Simulation summary

| formula | symmetry | functional | result | expt. |
|---|---|---|---|---|
| FePO4 | Cc | r2SCAN+U | volume 16.8 Å³ per atom | FePO4 (P3121): volume 13.66 Å³/atom (293 K, diffraction) |
| wurtzite ZnS | P63mc | r2SCAN+rVV10 | ΔEf -0.97 eV per atom | ZnS (phase not stated): formation enthalpy -205.98 kJ/mol (298.15 K) |